{"compound": "alpha-As", "system": "-1.2% (0001) biaxial strain", "lab value": "unstrained As (R-3m): volume 21.52 Å³/atom (299 K, diffraction)", "method": "PET-OMat-S+D3(BJ) (machine-learned potential)", "atomic volume [Å^3/atom]": 20.9}